DFT results

Task: estimate the PBE result for a two-dimensional structure of CrBr3 (chromium tribromide) (+1% in-plane biaxial strain).
Answer: net magnetic moment μ 0.8 Bohr magnetons per atom

Task: estimate the PBE result for WCrO4 (space group Immm) (sheared by +1.5% between the [001] and [010] axes).
Answer: net magnetic moment μ 0.0 Bohr magnetons per atom

Q: What does PBE give for Fe3B (triiron boride) (space group Cmcm)?
A: The net magnetic moment μ is 1.5 Bohr magnetons per atom.

Task: estimate the PBE result for FeCo6Ni (space group Pm).
Answer: net magnetic moment μ 1.6 Bohr magnetons per atom

Task: estimate the PBE result for NaCrMn3O8 (space group P-1).
Answer: net magnetic moment μ 0.0 Bohr magnetons per atom

Task: estimate the PBEsol result for Fe7Pt8Co (space group Cmmm).
Answer: net magnetic moment μ 1.5 Bohr magnetons per atom

Q: What does PBE give for CaCoNiP2 (space group I-4m2) (+1.2% uniaxial strain parallel to [001])?
A: The net magnetic moment μ is 0.2 Bohr magnetons per atom.

Q: What does SCAN give for γ-sodium ferrite (P212121 before optimization) (remark: not the ground state)?
A: The net magnetic moment μ is 1.2 Bohr magnetons per atom.
Experiment gives NaFeO2 (R-3m) a saturation moment per atom of 1.25 μB (in a saturating field, pulsed-field magnetization to 25 T).

Q: What does optB88-vdW give for Fe3Co2Pd (space group P4/mmm) (using the Fe3Co2Ni cell parameters)?
A: The net magnetic moment μ is 2.0 Bohr magnetons per atom.

Task: estimate the optB86b-vdW result for FePd3Cu3Al (space group P-4m2).
Answer: net magnetic moment μ 0.4 Bohr magnetons per atom

Task: estimate the LDA result for Cu2FeTiSe4 (space group I-42m).
Answer: net magnetic moment μ 0.0 Bohr magnetons per atom

Q: What does PBE give for TaVSe5 (space group I4mm) (external pressure of 3 GPa)?
A: The net magnetic moment μ is 0.0 Bohr magnetons per atom.